Computed values

[r²SCAN] monoclinic Sn4Pt3(001) in C2/m, No. 12, 16.2 Å film: calculated band gap = 0.00 eV
[HSEsol] rhombohedral Sn2Pb3Se2Te3(11-20) in R3m, No. 160, 8.8 Å film: calculated band gap = 1.20 eV
[HSE06] tetragonal Zn4Ag3Rh in P4/mmm, No. 123: calculated band gap = 0.00 eV
[HSE12s] trigonal Al2Mg2Se5 in P-3m1, No. 164: calculated band gap = 2.27 eV
[r2SCAN+D3(BJ)] orthorhombic PdTiSi in Pnma, No. 62: calculated band gap = 0.00 eV
[r2SCAN+rVV10] triclinic Ni6Ir2Mn(001) in P-1, No. 2, 21.6 Å film (remark: not the ground state): calculated band gap = 0.00 eV
[SOGGA] monoclinic Sn3PbSe4 in Pm, No. 6: calculated band gap = 0.35 eV
[r²SCAN] orthorhombic ZnNi2La2(100) in Immm, No. 71, 4.3 Å film: calculated band gap = 0.00 eV
[HSE06+D3(BJ)] orthorhombic plutonium(III) iodide in Cmcm, No. 63 (remark: doubtful): calculated band gap = 1.90 eV
[HSE06] tetragonal Ta4BP in I422, No. 97: calculated band gap = 0.00 eV
[GGA-PBEsol] rhombohedral ordered Sn0.6Ge0.4 in R3m, No. 160: calculated band gap = 0.00 eV
[HSE06] orthorhombic Sn2RuLa5 in Pbam, No. 55: calculated band gap = 0.00 eV
[r²SCAN] rhombohedral GaPdO2(11-20) in R-3m, No. 166, 4.4 Å film: calculated band gap = 0.00 eV
[HSE12s] monoclinic PbCO2Cl(110) in C2/m, No. 12, 4.1 Å film: calculated band gap = 4.67 eV
[HSE06] tetragonal Pd3FeTi4(110) in P4/mmm, No. 123, 6.0 Å film: calculated band gap = 0.00 eV
[GGA-PBEsol] B11 AgTi(101), 8.1 Å film: calculated band gap = 0.00 eV
[PBE0+SOC] rhombohedral BeCs4As2 in R-3m, No. 166: calculated band gap = 2.11 eV
[HSE06] B20 RuGe: calculated band gap = 0.61 eV [experiment: band gap = 0.15 eV (B20 cubic, ceramic, electrical resistivity)]
[HISS] tetragonal RuMg3(100) in I4/mmm, No. 139, 8.2 Å film: calculated band gap = 0.00 eV
[HSE06+D3(BJ)] triclinic V2CuF12 in P-1, No. 2, atomically thin sheet, 1 layer: calculated band gap = 3.59 eV
[HSE06] tetragonal dilithium oxide(001) in P42/mnm, No. 136, 12.2 Å film: calculated band gap = 4.47 eV [experiment: bulk Li2O (Fm-3m): band gap = 8.0 eV]
[HSE03] YScSb in P4/nmm: calculated band gap = 0.00 eV
[GGA-PBEsol] HfZrAs2S2 in Imm2, (100) surface, 7.1 Å film: calculated band gap = 0.00 eV
[HSE06] monoclinic ordered Sc0.2In0.8N(010) in Cm, No. 8, 7.0 Å film: calculated band gap = 1.61 eV